1. SiTe2 (space group Ibam): PET-OMat-S+D3(BJ) (machine-learned potential) highest zone-centre vibration of the computed cell 393.8 cm⁻¹
2. LuNiCuZn (space group R3m, rhombohedral): BEEF-vdW volume 16.7 Å³ per atom
3. K2AgAuTe2 (space group P-6m2, hexagonal): N12 elastic constant C33 24.90 GPa, elastic constant C44 9.35 GPa, Poisson's ratio (Hill average) 0.273, longitudinal speed of sound in a polycrystal 2.860 km/s, transverse speed of sound in a polycrystal 1.599 km/s, elastic Debye temperature 167.3 K
4. Ag4TeSe5 (space group I4/m, tetragonal): HSE06 volume 21.9 Å³ per atom
5. wolframite nickel tungsten oxide, (001)-plane biaxial strain: +2%: PBEsol (remark: not the ground state) largest spin moment on one atom 1.544 μB, energy relative to the unstrained cell 7.180 meV/atom, mean in-plane stress, positive in tension 5.380 GPa [experiment: unstrained NiWO4 (P2/c): ordered moment = 2.25 μB (single crystal, for Ni, single-crystal neutron diffraction)]
6. cubic titanium trialuminide, ε = +1% along [110], all other strain components zero: HSE06 lowest optical phonon at the zone centre (negative if imaginary) 261.9 cm⁻¹
7. HfZr3Au4Al4 (space group Imm2, orthorhombic): r2SCAN+D3(BJ) (remark: doubtful: the cell and its end members may not have kept one structure) energy of mixing from ZrAuAl and HfAuAl in the P-6m2 structure -5.802 meV/atom
8. InZnAsO (space group R-3m, rhombohedral): PBEsol formation energy -0.59 eV per atom